Computed values

MnO (manganese oxide) (space group Pm3̄n, no. 223) / r2SCAN+U / atomic volume 16.3 Å³/atom; vs experiment: MnO (Fm-3m): volume = 10.99 Å³/atom (diffraction)
Y₂CoVN₄ (yttrium cobalt vanadium nitride) (space group Pc, no. 7) / r2SCAN / mass per unit volume 5.44 g/cm^3 / formation energy with respect to competing phases 196 meV per atom / cohesive energy of the solid 5.73 eV per atom